Computed values

| crystal | space group | case | theory | remark | computed E$_{g}$ [eV] | experimental value |
|---|---|---|---|---|---|---|
| CrPb$_{2}$ | P6$_{2}$22 | - | r2SCAN+rVV10 | not the ground state | 0.00 | - |
| SrPb$_{5}$Te$_{6}$ | C2/m | - | vdW-DF-cx | - | 1.12 | - |
| GeO$_{2}$ | I4/m | - | evGW0@PBEsol | - | 5.59 | GeO2 (rutile, P42/mnm): band gap 4.68 eV |
| Zr4GeSi | I422 | -3% biaxial strain in the (100) plane | HSE06 | - | 0.00 | - |
| BaTiP2O8 | P-3m1 | - | HISS | - | 4.96 | BaTiP2O8 (phase not stated): band gap 3.8 eV (298 K) |
| Ga$_{2}$SiS | I$\bar{4}$2d | - | DD-RSH-CAM | doubtful: the step to a band edge, which was taken from another method's bands, may not hold here | 2.06 | - |
| PrOF | P4/nmm | - | HSE06 | doubtful | 2.77 | - |
| AgGeSb | P6$_{3}$mc | - | HISS | doubtful: it relaxed to a cell whose proportions differ from the given one's by over 8% | 0.00 | - |
| GaB$_{2}$P$_{2}$Sb | P3m1 | pressure: 5 GPa | HSE06 | - | 0.75 | - |
| CuAgGaBO4 | I-4 | - | HISS | doubtful | 2.48 | - |
| AuRhO2 | R-3m | on the lattice of AuCoO2 | HSE06 | - | 1.67 | - |
| Si$_{3}$C | R3m | pressure: 2.5 GPa | HSE03 | - | 0.00 | - |
| BaSrNb4O12 | P2/m | - | HSE06 | - | 4.15 | Sr0.5Ba0.5Nb2O6 (tetragonal tungsten bronze, P4bm): band gap 3.26 eV (ceramic, spectroscopic ellipsometry) |
| YCuSnSe2S | Cc | +1.2% biaxial strain in the (100) plane | HSE06 | - | 1.98 | - |
| Hg4SiGe3Te4 | P3m1 | - | HSE06 | - | 0.00 | - |
| Cd$_{3}$Pt$_{4}$Al | I4/mmm | - | HSE06 | - | 0.00 | - |
| Cd$_{4}$S$_{3}$Te | P$\bar{4}$m2 | - | LDA | - | 0.29 | - |
| BaGaH5 | P21 | - | LDA | doubtful: this method may have relaxed the cell to another structure than the given one | 2.62 | - |
| SrMgTe2 | R-3m | on the lattice of CaMgTe2 | r2SCAN0 | - | 3.12 | - |
| MgZn$_{4}$S$_{3}$Se$_{2}$ | R3m | fixed CdZn$_{4}$S$_{3}$Se$_{2}$ cell | r²SCAN | - | 2.05 | - |
| Cd$_{3}$MgS$_{2}$Se$_{2}$ | R3m | - | r2SCAN+D3(BJ)-ATM | - | 1.46 | - |
| MgHg2Se3 | Cmc21 | - | evGW0@r2SCAN | - | 1.06 | - |
| InGaSeTe | P3m1 | biaxially strained by -0.5% in the (0001) plane | DD-r2SCANH+SOC | - | 1.00 | - |
| SrPbS2 | R-3m | - | GW (G0W0 from PBE) | - | 2.49 | - |
| Al$_{2}$PSb | P3m1 | biaxially strained by +3% in the (0001) plane | HSE06 | - | 0.71 | - |
| SnPb$_{2}$O$_{4}$ | P1 | - | RS-DDH | - | 3.17 | - |
| MgWO$_{4}$ | I4$_{1}$/a | - | DD-RSH-CAM | - | 5.80 | MgWO4 (wolframite, P2/c): band gap 4.06 eV (direct, optical absorption) |
| CrHfAs$_{2}$ | P$\bar{3}$m1 | (0001) plane strained biaxially by +2%, remaining dimensions unchanged | PBEsol | - | 0.00 | - |
| stibnite Sb$_{2}$S$_{3}$ | Pnma | biaxially strained by +1.5% in the (001) plane | LDA | - | 1.02 | unstrained Sb2S3 (stibnite, Pnma): band gap 1.72 eV |
| Ru$_{3}$NiSi$_{2}$ | P$\bar{4}$m2 | - | LDA | - | 0.00 | - |
| normal spinel ZnV$_{2}$O$_{4}$ | - | - | PBEsol+SOC | not the ground state | 0.00 | - |
| Nb$_{2}$SnS$_{2}$Se$_{4}$ | P3m1 | - | HSE06+D3(BJ) | - | 0.00 | - |